Simulation summary

According to PBE, HfWO₅ (hafnium tungsten oxide) (Pm) (+2% biaxial strain in the (001) plane) has a volume of 14.5 Å³ per atom.
At the PBE+U level, CoSn₂As₂O₁₀ (P2₁/c) shows a volume of 13.7 Å³ per atom.
According to GFN1-xTB (tight binding), 3R-MoS₂ (R3m) (+2.4% uniaxial strain along [11-20]) (remark: doubtful: it relaxed to a cell whose proportions differ from the given one's by over 8%) has a volume of 18.0 Å³ per atom. In experiments on unstrained MoS2 (R3m), the volume is 17.68 Å³/atom (diffraction).
According to SCAN, L12 ZrIr3 (Pm-3m) has a volume of 15.0 Å³ per atom. Experiment gives it a volume of 15.29 Å³/atom (diffraction).